First-principles data

- NbWSi<sub>4</sub> in #65, point defect V<sub>Si</sub><sup>0</sup> (next to 3 Nb, 5 Si and 2 W), 36-atom cell, μ<sub>i</sub> = μ<sub>i</sub>(pure element): DFT (PBEsol) formation energy 3.4 eV
- BiSbSeTe<sub>2</sub> in #160: PBE+D3(BJ) calculated gap between filled and empty levels 0.159 eV
- CdAs in Pbca, (001) surface, 4.1 Å film: DFT-LDA (remark: doubtful: it includes the strain energy of another functional's geometry) surface energy 0.6 J/m2
- YScAlN<sub>3</sub> in #15: PET-OMat-S (machine-learned potential) (remark: doubtful: the cell and its end members may not have kept one structure) energy of mixing from Sc2AlN3 and Y2AlN3 in the Immm structure 31.13 meV/atom
- silver(I) sulfide in #63, point defect As<sub>S</sub>, 12.5% As doping, -1% biaxial strain in the (001) plane: DFT (PBEsol) mean distance from the doped site to its 5 nearest neighbours 2.624 Å, change in volume per atom 0.567 %
- Tl<sub>4</sub>GeSnF<sub>12</sub> in #164, point defect Cu<sub>i</sub><sup>0</sup>, 36-atom cell, μ<sub>i</sub> = μ<sub>i</sub>(pure element): DFT (PBE) (remark: doubtful: it includes the strain energy of another functional's geometry) formation energy 4.1 eV
- CoCu<sub>5</sub> in #10, (0 0 1) slab, d<sub>slab</sub> = 6.2 Å: RPBE (remark: doubtful: it includes the strain energy of another functional's geometry) surface energy 1.5 J/m2
- ordered AlP<sub>0.8</sub>As<sub>0.2</sub> in #160, point defect V<sub>Al</sub><sup>0</sup> (site 3 of 5), 70-atom cell, μ<sub>i</sub> = μ<sub>i</sub>(pure element): r2SCAN+rVV10 (remark: doubtful: it includes the strain energy of another functional's geometry) formation energy 5.5 eV
- antimony(III) selenide in #62, free-standing 2D crystal, 1-layer slab: DFT-LDA ionization potential 5.4 eV [observed: Sb2Se3 (orthorhombic, Pbnm setting, Pnma): ionisation energy = 5.13 eV ((100) face, XPS valence band edge and secondary electron cut-off)]
- Ni<sub>4</sub>AuCuSn<sub>2</sub> in #166: DFT (PBEsol) formation energy -0.2 eV/atom
- Ga2CS in R3m, (11-20) surface, 7.0 Å film: DFT (PBE) mean distance to the nearest neighbour 2.075 Å, distance between the film's outermost nuclei 5.721 Å, shortest distance between two atoms 1.939 Å
- NiCuSe2S2 in P2/m: DFT (PBE) density of states within about 0.2 eV of the Fermi level 0.540 states/eV per atom
- palladium, (1 1 1) slab, d<sub>slab</sub> = 4.5 Å: revPBE (remark: doubtful: it includes the strain energy of another functional's geometry) surface energy 1.2 J/m2 [observed: Pd (fcc, Fm-3m): mean surface energy = 2.1 J/m²]
- FeGa3 in P42/mnm, (100) surface, 15.4 Å film: DFT (PBEsol) (remark: doubtful) mean distance to the nearest neighbour 2.363 Å, distance between the film's outermost nuclei 13.91 Å, shortest distance between two atoms 2.246 Å
- WMoSe<sub>2</sub>Te<sub>2</sub> in #8, free-standing 2D crystal, 1-layer slab: rev-vdW-DF2 electron affinity 3.8 eV
- ordered W<sub>0.5</sub>Mo<sub>0.5</sub>N in #194, point defect Sb<sub>W</sub>, 1/8 substitution: WC density of states within about 0.4 eV of the Fermi level 0.406 states/eV per atom
- ordered Sn<sub>0.125</sub>Ge<sub>0.4375</sub>Si<sub>0.4375</sub> in #5, point defect Sn<sub>Si</sub><sup>0</sup> (next to 1 Ge and 3 Si), 32-atom cell, μ<sub>i</sub> = μ<sub>i</sub>(pure element): DFT (PBEsol) (remark: doubtful) formation energy 0.3 eV
- GeSc<sub>2</sub>Te<sub>2</sub>S<sub>2</sub> in #119: MACE-MPA-0 (machine-learned potential) highest zone-centre vibration of the computed cell 248.7 cm⁻¹
- ordered Ge<sub>0.5</sub>Si<sub>0.5</sub>O<sub>2</sub> in #65, point defect F<sub>i</sub><sup>0</sup>, 24 atoms/cell: DFT (PBEsol) largest shift of a host atom 0.795 Å
- Si<sub>2</sub>GeN<sub>4</sub> in #11, (0 1 0) slab, d<sub>slab</sub> = 7.4 Å: DFT (PBEsol) calculated band gap 1.1 eV
- potassium niobium oxide in #221: r2SCAN meta-GGA density 4.682 g/cm³, mean distance to the nearest neighbour 2.164 Å, lattice constant a 3.997 Å, mean distance from K to its 3 nearest neighbours 2.826 Å [observed: density = 4.634 g/cm³ (cubic perovskite, calculated from crystal structure), a = 4.015 Å (perovskite, 298 K, indexed as cubic)]
- MgTaNbO<sub>6</sub> in #102: HSE06@PBE calculated smallest direct gap 4.365 eV
- MgMnZn2Cl8, Al substituting for Zn in a sheet, 1 in 6: DFT (PBE) net spin moment of the cell 14 μB, largest spin moment on one atom 4.194 μB
- PbPTe3, S substituting for P in a sheet, 1 in 6: DFT (PBEsol) (remark: doubtful) net spin moment of the cell 0.500 μB, largest spin moment on one atom 0.050 μB